According to r2SCAN+D3(BJ), MgZn₂O₃ (#156) (+2.4% strain along [112̄0], no Poisson relaxation) has a calculated smallest direct gap of 1.661 eV. When MgZn2O3 (alloy, P63mc) is measured, the band gap is 3.99 eV (film, optical transmission).